DFT results

Formula; Symmetry; System; experiment; Method; Remark; Result
triclinic MgCdZnSe3; P1, no. 1; -; -; MACE-MPA-0 (machine-learned potential); -; "isotropic shear modulus μ (Hill approximation) 17.87 GPa; VRH-averaged elastic modulus E 47.49 GPa; highest Gamma-point phonon wavenumber of the calculated cell 264.9 cm^-1; alloy formation enthalpy from the Cc parent compounds Mg2ZnSe3 and Cd2ZnSe3 2.413 meV/atom; Poisson's ratio (Hill) 0.329; polycrystalline longitudinal elastic wave velocity vl 3.936 km/s"
rhombohedral ZnSiS3; R-3, no. 148; -; -; PBEsol; -; static k value 15.5
tetragonal AgHg2InS4; I-42m, no. 121; +1% strain applied along the [001] axis; -; r²SCANh; -; theoretical bandgap energy 0.85 eV
ZrNBr; R-3m; -; -; r²SCAN+D3(BJ); -; lowest Γ-point phonon frequency excluding acoustic modes (imaginary reported as negative) 86.43 cm^-1
orthorhombic ZrGeO4; Cmmm, no. 65; +1.6% (010) biaxial strain, out-of-plane dimension fixed; -; SevenNet-0 (machine-learned potential); -; "E_strained − E_unstrained 9.833 meV/atom; average in-plane stress (tensile positive) 8.248 GPa"
monoclinic Cu2ZnIn2Se3S2; Cm, no. 8; -; -; r²SCAN+D3(BJ)-ATM; -; enthalpy of formation -0.65 eV atom⁻¹
orthorhombic MoPd2; Immm, no. 71; -; -; PET-MAD-S 1.6 (machine-learned potential); -; cell volume per atom 14.8 Å^3/atom
rhombohedral HgCN2; R-3m, no. 166; at the lattice parameters of CdCN2; -; mBJ; -; theoretical direct band gap 2.344 eV
L10 NiFe; P4/mmm; -; volume = 11.49 Å³/atom (diffraction); optPBE-vdW; -; cell volume per atom 11.4 Å^3/atom
tetragonal TiNbGe; P4/nmm, no. 129; -; -; MS2; -; enthalpy of formation -0.56 eV atom⁻¹
monoclinic ZnN6; P2_1/c, no. 14; +1.5% strain applied along the [010] axis; -; rVV10; -; cell volume per atom 14.0 Å^3/atom
cubic Mn3Ni; Pm-3m, no. 221; -; -; r²SCAN+rVV10; doubtful; "D(E) averaged from about 0.2 eV below to about 0.2 eV above EF 1.224 states/eV per atom; average Fermi velocity 2.929 10⁵ m/s"
rhombohedral Y6WO12; R-3, no. 148; -2.4% strain applied along the [0001] axis; -; HSE06; -; "theoretical direct band gap 4.743 eV; E_strained − E_unstrained 5.722 meV/atom; uniaxial stress (tension positive) -5.796 GPa"
trigonal KLiZnO2; P3m1, no. 156; -; -; r2SCAN; -; "a-axis lattice constant 3.349 Å; unit cell dimension c 6.465 Å; calculated density 3.791 g/cm3; mean NN distance 2.117 Å"
trigonal BaCo2F6; P-31m, no. 162; +2.4% strain applied along the [11-20] axis; -; HSE06; without LO-TO splitting; top zone-centre optical mode 438 cm^-1
monoclinic Li2ThGeS4; P2/m, no. 10; -; -; PET-MAD-S 1.6 (machine-learned potential); -; θD^el 308.0 K